crystal & space group & case & experimental value & theory & volume [Å³ per atom] \\
\hline
V2O5 & Cc & no spin & V2O5 (Pmmn): volume 12.65 Å³/atom (diffraction) & r2SCAN & 19.1 \\